First-principles data

When Li(H2SeO3)(HSeO3) (space group Pc) (on the r2SCAN structure) is calculated with DD-r²SCANH with spin-orbit coupling, the calculated band gap is 7.60 eV. When Li(H2SeO3)(HSeO3) (Pc) is measured, the optical gap is 4.9 eV (single crystal, 293 K, optical absorption edge).

We ran HSE06+D3 on Na7Co2O6 (space group C2/c) and found that its net magnetic moment is 0.07 μB/atom.

We ran r²SCAN0 on CeOs4P12 (space group Im-3) and found that its calculated band gap is 0.00 eV. As measured, it has an optical gap of 0.3 eV (filled skutterudite, optical).

We ran PET-OMATPES (a learned potential that was trained on r²SCAN), at its own relaxed structure and not DFT's on B33 HfPt (space group Cmcm) and found that its formation energy is -1.24 eV/atom. In experiments on HfPt (Cmcm), the formation enthalpy is -226 kJ/mol (experimental value quoted from Gachon et al.).

When Tl4PbTe3 (space group I4/mcm) is calculated with PBEsol, the volume is 31.2 Å³/atom. In the lab, it shows a volume of 31.96 Å³/atom (diffraction).

We ran SCAN on MnGeP2 chalcopyrite and found that its spin moment of Mn is 3.87 μB.

When spinel LiTi2O4 (space group Fd-3m) is calculated with PBE+D3 (remark: without LO-TO splitting), the highest zone-center phonon frequency is 629 cm-1. Experiment gives LiTi2O4 (Fd-3m) a highest zone-centre phonon of 625.4 cm⁻¹ (film, 294 K, polarised Raman scattering).

When KH3Se2O6 (space group Pbcn) is calculated with vdW-DF-cx, the calculated band gap is 4.48 eV. Experiment gives it an optical gap of 4.88 eV (single crystal, 293 K, optical absorption edge).